First-principles data

r2SCAN+U predicts that BiCrO3 (No. 161) has a mean atomic volume of 12 Å³ per atom. When BiCrO3 (C2/c) is measured, the volume is 11.79 Å³/atom (130 K, diffraction).

r2SCAN meta-GGA gives EuSb2TeO8 (C2) a mean atomic volume of 13 Å³ per atom.

DFT (PBE) gives TiFeH6 (No. 216) a mean atomic volume of 6 Å³ per atom.

DFT (PBE) gives PbCuF7 (No. 74) a mean atomic volume of 17 Å³ per atom.